How well do first-principles methods describe KNi2In9 (P6/mmm)?

### Lattice constant c
| source | value | notes |
|---|---|---|
| DFT-PBE | 4.376 Å | calculated |
| DFT-PBEsol | 4.305 Å | calculated |
| lab | 4.238 Å | 293 K, diffraction |

### Volume
| source | value | notes |
|---|---|---|
| DFT-PBEsol | 23.48 Å³/atom | calculated |
| DFT (LDA) | 22.71 Å³/atom | calculated |
| MACE-MPA-0 (machine-learned potential) | 24.88 Å³/atom | calculated |
| r2SCAN+rVV10 | 23.48 Å³/atom | calculated |
| PET-OMat-S (machine-learned potential) | 24.94 Å³/atom | calculated |
| DFT-PBE | 25.05 Å³/atom | calculated |
| DFT-r2SCAN | 23.93 Å³/atom | calculated |
| lab | 23.64 Å³/atom | 293 K, diffraction |

### Lattice constant a
| source | value | notes |
|---|---|---|
| DFT-PBEsol | 8.697 Å | calculated |
| DFT-PBE | 8.874 Å | calculated |
| lab | 8.791 Å | 293 K, diffraction |